First-principles data

crystal & space group & system & functional & remark & result & experiment \\
\hline
Sn4PtS8Se2 & Cm & P substituting for Se (site 2 of 2), 1 in 4 & r²SCAN+D3(BJ) & - & a 22.22 Å; b 3.685 Å; lattice parameter c 8.627 Å; average distance from the dopant site to its 3 nearest neighbors 2.578 Å; volume change per atom -2.016 % & - \\
NbMo₃S₄Se₄ & Pmm2 & sulfur-site bromine (Br(S)) (next to 3 Mo), 1 out of 16 & r²SCAN+D3(BJ) & - & a 3.282 Å; b 12.56 Å; lattice parameter c 5.681 Å; average distance from the dopant site to its 3 nearest neighbors 2.601 Å; volume change per atom 0.158 % & - \\
GaAl5 & P-6m2 & Sn substituting for Ga, 1 in 4 & r²SCAN & - & a 2.861 Å; lattice parameter c 14.12 Å; average distance from the dopant site to its 12 nearest neighbors 2.932 Å; volume change per atom 2.924 % & - \\
ScZr₅N₆ & C2/m & - & r²SCAN & - & a 5.596 Å; b 9.695 Å; lattice parameter c 5.600 Å; density 6.786 g/cm^3; ⟨dNN⟩ 2.270 Å; β angle of the conventional unit cell 109.5 deg & - \\
Cs₂TeCl₄Br₂ & I4/mmm & - & r²SCAN & - & a 7.660 Å; lattice parameter c 10.59 Å & - \\
α-Ga₂O₃ & R-3c & gallium-site chromium (Cr(Ga)), 1 out of 16 & r²SCAN & - & a 4.986 Å; lattice parameter c 13.45 Å; average distance from the dopant site to its 6 nearest neighbors 1.994 Å; volume change per atom 0.083 % & - \\
Ti4NiGaN2 & P-6m2 & Cd substituting for Ga, 1 in 4 & r²SCAN & - & a 2.975 Å; lattice parameter c 13.06 Å; average distance from the dopant site to its 12 nearest neighbors 2.907 Å; volume change per atom 1.399 % & - \\
Pd₂GeSi & P4mm & - & r²SCAN & - & a 3.438 Å; lattice parameter c 5.062 Å & - \\
Pd3TlH & Pm-3m & - & r²SCAN & - & a 4.097 Å & a = 4.063 Å (X-ray and neutron powder diffraction) \\
MnP-type WP & - & - & r²SCAN & - & a 5.734 Å; b 3.266 Å; lattice parameter c 6.210 Å & a = 5.722, b = 3.243, c = 6.211 Å (MnP-type orthorhombic, 300 K, Pnma setting, powder X-ray diffraction, on the paper's own axes) \\
Y₂PdAg & P4/mmm & - & r²SCAN & - & a 3.547 Å; lattice parameter c 7.191 Å & - \\
Co2Cu3Al2 & R3m & - & r²SCAN & - & a 2.619 Å; lattice parameter c 43.20 Å; density 7.035 g/cm^3; ⟨dNN⟩ 2.534 Å; shortest interatomic distance 2.465 Å & - \\
CaMgAg5 & I-4m2 & - & r²SCAN & - & a 7.164 Å; lattice parameter c 5.396 Å & - \\
W₃Rh₅ & Amm2 & - & r²SCAN & - & a 4.390 Å; b 5.466 Å; lattice parameter c 9.567 Å & - \\
Tl₂PtCl₅Br & I4mm & - & HSE & - & a 7.140 Å; lattice parameter c 10.12 Å & - \\
Sc2TiVO6 & R3 & - & r²SCAN & not the ground state & a 5.208 Å; lattice parameter c 14.01 Å & - \\
CrSeI & P2₁/m & selenium-site antimony (Sb(Se)), 1 out of 8 & r²SCAN+rVV10 & doubtful & a 6.512 Å; b 3.784 Å; lattice parameter c 6.583 Å; average distance from the dopant site to its 3 nearest neighbors 2.712 Å; volume change per atom 0.506 % & - \\
post-perovskite MgGeO3 & Cmcm & - & GGA-PBEsol & - & a 2.820 Å; b 9.370 Å; lattice parameter c 6.945 Å & - \\
NaCuZrS3 & Cmcm & Ag substituting for Cu, 1 in 6 & HSE & - & a 3.720 Å; b 13.10 Å; lattice parameter c 9.829 Å; average distance from the dopant site to its 4 nearest neighbors 2.465 Å; volume change per atom 1.241 % & - \\
LiCu₃ & Pm-3m & - & r²SCAN & - & a 3.593 Å; density 7.072 g/cm^3; ⟨dNN⟩ 2.541 Å; average distance between Li and its 12 nearest neighbours 2.541 Å & - \\
Ti₃Co₄Cu & R-3m & cobalt-site platinum (Pt(Co)) (next to 6 Co, 3 Cu and 5 Ti), 1 out of 16 & r²SCAN & - & a 4.154 Å; lattice parameter c 20.40 Å; average distance from the dopant site to its 14 nearest neighbors 2.757 Å; volume change per atom 4.506 % & - \\
LaCo₂As₂ & I4/mmm & - & GGA-PBEsol & - & a 4.035 Å; lattice parameter c 10.24 Å; density 8.103 g/cm^3; ⟨dNN⟩ 2.496 Å; shortest interatomic distance 2.325 Å & a = 4.044, c = 10.52 Å (298 K, diffraction) \\
SrPdAuGa₂ & Cmme & palladium-site copper (Cu(Pd)), 1 out of 6 & GGA-PBEsol & - & a 6.296 Å; b 6.269 Å; lattice parameter c 10.22 Å; average distance from the dopant site to its 4 nearest neighbors 2.434 Å; volume change per atom -0.172 % & - \\
MgY3N & R-3c & - & r²SCAN & - & a 6.891 Å; lattice parameter c 16.91 Å; density 4.368 g/cm^3; ⟨dNN⟩ 2.616 Å; shortest interatomic distance 2.442 Å & - \\